First-principles data

Q: What does LDA give for ordered Ga0.8Al0.2As [I-4]?
A: The volume is 22.2 Å³ per atom.

Experiment gives unstrained NbSe2 (P-6m2) a volume of 22.24 Å³/atom (diffraction).
Task: estimate the r2SCAN+D3(BJ) result for 1T-NbSe2 (uniaxially strained by +2.4% along [11-20]).
Answer: volume 22.1 Å³ per atom

Q: What does HISS give for Co5Al3 [P3m1] (remark: doubtful)?
A: The volume is 13.4 Å³ per atom.

Q: What does r2SCAN give for Mg2AsN3 [Cmce]?
A: The volume is 11.3 Å³ per atom.

Q: What does r2SCAN give for MoReS2Te2 [Imm2] (-1.6% biaxial strain parallel to (001))?
A: The volume is 21.8 Å³ per atom.

Q: What does SevenNet-0 (machine-learned potential) give for Ta8Pt [I4/mmm]?
A: The volume is 17.9 Å³ per atom.

Q: What does GFN1-xTB (tight binding) give for PtNb2S6 [C2/m] (2 GPa) (remark: doubtful: it relaxed to a cell whose proportions differ from the given one's by over 8%)?
A: The volume is 15.5 Å³ per atom.

Task: estimate the CHGNet 0.3.0 (machine-learned potential) result for ZnCd3S4 [P-43m].
Answer: volume 24.7 Å³ per atom

Q: What does HSE06 give for Rb2TaSBr5 [I4mm]?
A: The volume is 34.0 Å³ per atom.

When In2S3 (R-3c) is measured, the volume is 21.83 Å³/atom (diffraction).
Q: What does r2SCAN give for corundum-type In2S3?
A: The volume is 22.3 Å³ per atom.

Q: What does PET-OMat-S (machine-learned potential) give for Pt2Ge2TeSe [P21]?
A: The volume is 20.2 Å³ per atom.

Q: What does PBEsol give for InSiP [R3m]?
A: The volume is 23.4 Å³ per atom.

As measured, Cu2O (Pn-3m) has a volume of 12.97 Å³/atom (diffraction).
Q: What does HSE06 give for cuprite (Cu2O)?
A: The volume is 13.1 Å³ per atom.

Q: What does r2SCAN give for Cd6BeTe7 [R3m]?
A: The volume is 33.5 Å³ per atom.

In experiments on LiH (Fm-3m), the volume is 8.16 Å³/atom (diffraction).
Task: estimate the r2SCAN result for rock-salt LiH.
Answer: volume 8.2 Å³ per atom

Q: What does MACE-MPA-0 (machine-learned potential) give for Fe9Al2Ge [P-3m1]?
A: The volume is 11.9 Å³ per atom.